Within HSEsol, zinc-blende GeSi is found to have a static ε_r of 12.
Within r2SCANh, monoclinic InGa7N8 in Cm is found to have a static ε_r of 10.
tetragonal Ti2RuO6 in P42/mnm was studied in r2SCAN, with HSE06's ε∞, where its static ε_r equals 103.
Within r2SCAN+rVV10, BeGaAsTe in Pna21 is found to have a static ε_r of 11.
Within r2SCAN+rVV10, orthorhombic In5Ge5Si5AsP4 in Pmn21 is found to have a static ε_r of 14.
cubic Mg3HgTe4 in P-43m was studied in HSEsol, where its static ε_r equals 9.
cubic Zn3BeSe4 in P-43m was studied in B3LYP, where its static ε_r equals 9.
InAs was studied in HSEsol, where its static ε_r equals 15. Experiment gives InAs (F-43m) a static permittivity of 15.15 (4 K, infrared optical data).
Within r2SCANh, orthorhombic Bi2O3 in Pnma is found to have a static ε_r of 90. When Bi2O3 (P21/c) is measured, the static permittivity is 40.
Within r2SCAN+rVV10, orthorhombic V2Mo2O11 in Imm2 is found to have a static ε_r of 22.
Within r2SCAN+U, with HSE06's ε∞, orthorhombic CrTaO4 in Cmmm is found to have a static ε_r of 65. Experimentally, CrTaO4 (P42/mnm) has a static permittivity of 9.7 (ceramic, at 4 GHz).
Within r²SCAN, orthorhombic TaO(AsO4) in P212121 is found to have a static ε_r of 16.
Within r²SCAN, triclinic Mg5Mo4Re2O24 in P-1 is found to have a static ε_r of 4.
Within r²SCAN, orthorhombic Be2GaO2(BO3) in Imma is found to have a static ε_r of 13.
orthorhombic Ga3AlP4 in Pmn21 was studied in HSEsol, where its static ε_r equals 10.
Within r²SCAN, tetragonal MgSiN2 in P41212 is found to have a static ε_r of 8. As measured, MgSiN2 (Pna21) has a static permittivity of 10 (powder).
Within PBEsol+U, monoclinic CuVMoO6 in C2 is found to have a static ε_r of 93.
Within r2SCAN+D4, monoclinic Li7I8 in C2/m is found to have a static ε_r of 17.
Within r2SCAN+rVV10, monoclinic Ag2HgSiTe2Se2 in C2 is found to have a static ε_r of 16.
monoclinic BaSeO3 in Cc was studied in r²SCAN, where its static ε_r equals 12.
Within r2SCANh, rhombohedral AcAuO2 in R-3m is found to have a static ε_r of 11.
Within r²SCAN, tetragonal Zr2TiGeO8 in I-42m is found to have a static ε_r of 28.
monoclinic K2Hf3O6(O2) in P21/m was studied in r2SCAN0, where its static ε_r equals 10.
Within r²SCAN, orthorhombic NaLiBeF4 in Pnma is found to have a static ε_r of 6.
Within r²SCAN, orthorhombic Ba2TiO4 in Fmm2 is found to have a static ε_r of 44.
TlYO3 in P63cm was studied in r²SCAN, where its static ε_r equals 14.
tetragonal NaBa4Sc2B8O18ICl2 in P42nm was studied in r²SCAN, where its static ε_r equals 9.
Within r²SCAN, 4H-AlN in P63mc is found to have a static ε_r of 8. Experimentally, AlN (4-layer polytype, P63mc) has a static permittivity of 8.3 (crystalline ALD film on 4H-SiC, Al/N = 1.2 by XPS, MIS capacitor).
rhombohedral NaBiFeTaO6 in R3 was studied in r2SCAN+U, with HSE06's ε∞, where its static ε_r equals 32.
monoclinic YTiRuO6 in P21/c was studied in r2SCAN, with HSE06's ε∞, where its static ε_r equals 43.
Within r2SCAN+U, with HSE06's ε∞, orthorhombic Ba2Gd2Cu2Ti2O11 in Pmc21 is found to have a static ε_r of 30.
monoclinic HBO2 in P21 was studied in r²SCAN, where its static ε_r equals 6. In the lab, HBO2 (HBO2-II, P21/c) shows a static permittivity of 4.21 (ceramic, 94.7% dense, cold sintered, microwave frequency).